DFT results

compound; symmetry; case; experiment; functional; remark; result
trigonal TlCoBiCl6; P312; -; -; DFT-PBEsol; -; computed highest occupied to lowest unoccupied eigenvalue gap 0.180 eV
tetragonal ScPtCu (100); I4mm; t_film = 8.4 Å; -; DFT-PBEsol; -; workfunction 3.87 eV
monoclinic Cd5ZnS6; Pm; neutral Cd vacancy (VCd) (site 5 of 5), 24-atom supercell; -; Hartree-Fock; -; "total spin magnetic moment of the cell 2 μB; largest atomic spin magnetic moment 0.459 μB"
zinc blende InN; -; substitutional Rh impurity at the In site (RhIn), 1-in-16 replacement; -; DFT-PBEsol; -; "lattice constant a 4.975 Å; ⟨d⟩ from the doped site to its 4 NNs 1.975 Å; per-atom volume change ΔV/V0 -0.678 %"
tetragonal Ir2PtCo3; P4/mmm; -; -; DFT-PBEsol; -; computed band-gap energy 0.00 eV
tetragonal V3W2Al (101); P4/mmm; t_film = 11.7 Å; -; DFT-PBEsol; -; computed band-gap energy 0.00 eV
tetragonal BaIn2O4; I41/amd; -; BaIn2O4 (monoclinic, P21/c): band gap = 2.8 eV (powder, diffuse reflectance); DD-r2SCANH; -; "computed widest band gap in the vicinity of the Fermi level 3.885 eV; computed highest occupied to lowest unoccupied eigenvalue gap 3.885 eV"
tetragonal NiCo2Te4; I41/amd; neutral Ni vacancy (VNi), vs. pure elements, 28 atoms/cell; -; rMS-RPBEl; doubtful: it includes the strain energy of another functional's geometry; E_f 0.38 eV
rhombohedral BaMoF6; R-3m; -; -; PET-OMat-S (machine-learned potential); -; cell volume per atom 15.9 A^3/atom
tetragonal Sc2TiZn3; P4/mmm; -; -; DFT-r2SCAN; -; "lattice constant a 3.253 Å; c lattice constant 9.819 Å; crystallographic density Dx 5.335 g/cm³; mean nearest-neighbour distance 2.796 Å; smallest interatomic separation 2.725 Å"
orthorhombic K3NbSe2Te2 (110); Fmm2; t_film = 12.1 Å; -; PET-OMat-S (machine-learned potential); -; E_surf 0.15 J/m^2
tetragonal Ta4Mo5; I4/mmm; substitutional Zr impurity at the Ta site (ZrTa), 1-in-12 replacement; -; rev-vdW-DF2; doubtful: it includes the strain energy of another functional's geometry; substitution energy E_sub 0.53 eV